hexagonal HfReSi in P-62m
functional: DFT-r2SCAN
magnetic moment: 0.0 μB per atom

rhombohedral TlTeO3F3 in R3, start: HSE06
functional: derived from G0W0@HSE06
G0W0 correction to the HSE06 band gap: 1.03 eV

rock-salt LaSe
functional: DFT-r2SCAN
average volume per atom: 28 Å3/atom
observed: volume 27.82 Å³/atom (diffraction)

rhombohedral Y2Fe6Be11 in R-3m, no spin
functional: DFT-r2SCAN
bulk modulus K: 141 GPa

HgCd2I6 in F222
functional: DFT-PBE
formation energy per atom: -0.5 eV per atom

monoclinic LaBiCu2S4 in Pc
functional: DFT-r2SCAN
formation energy per atom: -1.0 eV per atom

orthorhombic Cs3AuPbGe3 in Pmn21
functional: r2SCAN+rVV10
average volume per atom: 37 Å3/atom

hexagonal RbPtP in P-6m2
functional: r2SCAN+rVV10
mass per unit volume: 6.88 g/cm³
ΔE vs. competing phases: 130 meV/atom
cohesive energy: 4.06 eV per atom
N(E_F): 0.78 per eV per atom

tetragonal Ba2SiO4 in I-42m
functional: DFT-HSE06
theoretical minimum direct energy gap: 4.80 eV
mass per unit volume: 3.97 g/cm³
observed: Ba2SiO4 (Pnma): density 5.4 g/cm³

orthorhombic Ba2S3 in Immm
functional: DFT-PBE
mass per unit volume: 3.95 g/cm³
ΔE vs. competing phases: 153 meV/atom
cohesive energy: 4.16 eV per atom
observed: Ba2S3 (I41md): density 4.13 g/cm³ (single crystal, X-ray density, X-ray diffraction)

monoclinic NiPdP4 in P21/c
functional: DFT-r2SCAN
average volume per atom: 16 Å3/atom

ilmenite CdTiO3 in R-3
functional: vdW-DF-cx
average volume per atom: 12 Å3/atom
observed: volume 11.85 Å³/atom (diffraction)